First-principles data

LaRu2Cd2B in P4/mmm | PBEsol | density of states within about 0.2 eV of the Fermi level: 0.654 states/eV per atom | shear modulus (Hill average): 63.52 GPa | Young's modulus (Hill average): 164.8 GPa | elastic constant C11: 271.8 GPa | elastic constant C12: 64.27 GPa | elastic constant C13: 91.43 GPa
antiperovskite MgCNi3, at a pressure of 3 GPa | PBEsol | volume: 10.6 Å³/atom
Pb2SnS2Se in Imm2, #44 | LDA+SOC (remark: doubtful: it includes the strain energy of another functional's geometry) | energy of formation: -0.52 eV/atom
ScTaO4 in Pnc2 | PBEsol | hole mass (harmonic mean over directions): 2.510 m_e | shear modulus (Hill average): 74.52 GPa | Young's modulus (Hill average): 196.6 GPa | Poisson's ratio (Hill average): 0.319 | longitudinal speed of sound in a polycrystal: 6.353 km/s
TiSn3Se8 in P-3m1, #164, +2% strain along [1-100], no Poisson relaxation | MACE-MPA-0+D3(BJ) (machine-learned potential) | energy relative to the unstrained cell: 2.886 meV/atom | uniaxial stress, positive in tension: 1.828 GPa
chalcopyrite AgAlSe2 in I-42d, +3% biaxial strain in the (110) plane | WC | computed smallest direct gap: 0.878 eV; vs lab value: unstrained AgAlSe2 (I-42d): band gap 2.55 eV
CoVSi2 in P4/mmm, #123 | PET-OMat-S (machine-learned potential) | shear modulus (Hill average): 37.17 GPa | Young's modulus (Hill average): 104.4 GPa | Poisson's ratio (Hill average): 0.404 | longitudinal speed of sound in a polycrystal: 6.294 km/s | transverse speed of sound in a polycrystal: 2.525 km/s | elastic Debye temperature: 373.8 K
ZrCuSn2 in P4/nmm, #129 | PET-OMat-S (machine-learned potential) | energy of formation: -0.33 eV/atom
ScTeCl, two-dimensional crystal, in-plane uniaxial ε = +3.6%, ⊥ shortest lattice translation, other dimensions kept constant | LDA | electron affinity: 5.07 eV
MnPtS2 in C2/m | PBE | mean distance from the Pt site to its 6 nearest neighbours: 2.561 Å
K2PdC2 in P-3m1, #164, uniaxially strained by -1.2% along [0001] | HSE06 | computed smallest direct gap: 2.175 eV; vs lab value: unstrained K2PdC2 (P-3m1): smallest direct gap 2.55 eV (powder, diffuse reflectance)
HfZrSn2O8 in Pm, #6, fixed HfZrTi2O8 cell | PBE (remark: doubtful) | hole mass (harmonic mean over directions): 5.590 m_e
InGaSb2 in P3m1, #156, biaxial ε∥ = +2%, (0001) plane | PBE | lowest optical phonon at the zone centre (negative if imaginary): 34.19 cm⁻¹
Al2AsSb in P3m1, #156 | PET-OMat-S+D3(BJ) (machine-learned potential) | shear modulus (Hill average): 31.34 GPa | Young's modulus (Hill average): 80.37 GPa | elastic constant C11: 105.9 GPa | elastic constant C12: 43.26 GPa | elastic constant C13: 32.23 GPa | elastic constant C33: 127.3 GPa
YScGa2N4 in R-3m, #166, fixed YScIn2N4 cell | PBEsol | computed smallest direct gap: 1.347 eV
Zr3CN in R3m | PBE (remark: doubtful: it includes the strain energy of another functional's geometry) | energy of formation: -1.12 eV/atom